Calculated properties

Compound & Space group & System & Functional & Remark & Result & lab value \\
\hline
TiMoS$_2$Se$_2$ & P3m1, No. 156 & +3% uniaxial strain parallel to [11$\bar{2}$0] & r2SCAN+D3(BJ) & - & volume per atom 20.1 Å³ per atom & - \\
CuSbSe & Pmn2$_1$, No. 31 & - & MACE-MPA-0 (machine-learned potential) & - & volume per atom 21.7 Å³ per atom & - \\
diiron silicide (Fe$_2$Si) & P$\bar{3}$m1, No. 164 & -0.8% uniaxial strain parallel to [0001] & HSE06 hybrid DFT & - & calculated band gap 0.00 eV & - \\
C$_2$HgN$_2$Se$_2$ & C2/m, No. 12 & - & rev-vdW-DF2 & - & volume per atom 21.8 Å³ per atom & - \\
tetragonal yttrium dicarbide & - & +2% uniaxial strain parallel to [110] & PBEsol+SOC & - & volume per atom 13.7 Å³ per atom & unstrained YC2 (I4/mmm): volume 13.95 Å³/atom (diffraction) \\
LaSr$_3$Pd & I4mm, No. 107 & - & OFR2 & doubtful: the average over energy may be far from the value at the Fermi level itself, and can even change the other way & DOS near E$_F$ (about ±0.2 eV) 1.070 states/eV per atom & - \\
BaSrCl$_4$ & P4/mmm, No. 123 & - & PET-MAD-S 1.6 (machine-learned potential) & - & C$_{44}$ 9.41 GPa; Poisson's ratio (Voigt–Reuss–Hill average) 0.331; longitudinal wave speed c$_L$ in a polycrystal 4.018 km/s; aggregate shear-wave velocity V$_S$ 2.021 km/s; elastic-constant Debye temperature T$_D$ 215.6 K & - \\
Co$_9$InSn$_2$ & P$\bar{3}$m1, No. 164 & - & DFT-LDA & - & DOS near E$_F$ (about ±0.4 eV) 1.513 states/eV per atom; degree of spin polarisation around E$_F$ -67.72 %; maximum local spin moment 1.506 μ_B & - \\
Co$_3$Pd$_5$ & P4/mmm, No. 123 & biaxial ε$_∥$ = +3%, (001) plane & DFT (PBEsol) & - & total energy per atom referenced to zero strain 15.93 meV/atom; mean in-plane stress (negative in compression) 5.747 GPa & - \\
Sc$_2$PdSb$_3$ & P$\bar{4}$m2, No. 115 & - & SCAN & doubtful & DOS near E$_F$ (about ±0.2 eV) 0.601 states/eV per atom & - \\
B1 yttrium mononitride & - & biaxial ε$_∥$ = -1.6%, (110) plane & r2SCAN meta-GGA & - & wavenumber of the lowest-lying optical phonon at the Brillouin zone centre (negative if imaginary) 193.4 cm-1 & - \\
calcium acetylide (CaC$_2$) & I4/mmm, No. 139 & biaxial ε$_∥$ = +1.5%, (001) plane & DFT (PBEsol) & - & directionally averaged hole effective mass (harmonic mean) 2.277 m_0; total energy per atom referenced to zero strain 2.549 meV/atom; mean in-plane stress (negative in compression) 1.817 GPa & - \\
Ni$_4$Au$_3$ & I4/mmm, No. 139 & spin polarisation off & WC & doubtful: it includes the strain energy of another functional's geometry & total energy relative to the FM-initialised calculation 15.81 meV per Ni atom & - \\
La2WO6 & Pmn21 & -2.25% biaxial strain in the (001) plane & TASK & - & calculated lowest direct bandgap 3.841 eV & - \\
CoRhPt$_4$ & Cmmm, No. 65 & - & TM & - & volume per atom 14.3 Å³ per atom & - \\
Mg$_2$Hg$_4$SSe$_5$ & P3m1, No. 156 & biaxial ε$_∥$ = -1%, (0001) plane & r2SCAN-L & - & total energy per atom referenced to zero strain 1.285 meV/atom; mean in-plane stress (negative in compression) -0.723 GPa & - \\
diyttrium carbide electride & - & +1.5% biaxial (10$\bar{1}$0) strain at constant perpendicular cell length & SevenNet-l3i5 (machine-learned potential) & - & total energy per atom referenced to zero strain 4.537 meV/atom; mean in-plane stress (negative in compression) 2.010 GPa & - \\
methane (CH$_4$) & I$\bar{4}$3m, No. 217 & - & r2SCAN0 & - & calculated band gap 10.50 eV & - \\
TiCo3CuAl & Amm2 & - & SOGGA & - & calculated band gap 0.00 eV & - \\
CoPt$_2$Ni$_6$ & C2/m, No. 12 & - & SevenNet-0 (machine-learned potential) & - & ΔE$_f$ -0.02 eV per atom & - \\
Cu$_3$BiTe$_4$ & C2/m, No. 12 & - & HSE06 hybrid DFT & doubtful: it includes the strain energy of another functional's geometry & ΔE$_f$ -0.06 eV per atom & - \\
Sc$_4$TaTiCo$_6$ & I4/mmm, No. 139 & - & SevenNet-0 (machine-learned potential) & - & bulk modulus K 138 GPa & - \\
Ag2B2S2TeSe & C2 & - & HSE06 hybrid DFT & - & mean bond length between the Ag site and its 4 nearest neighbours 2.711 angstrom & - \\
YPd & Cmcm, No. 63 & using the YCu cell parameters & BEEF-vdW & - & calculated band gap 0.00 eV & - \\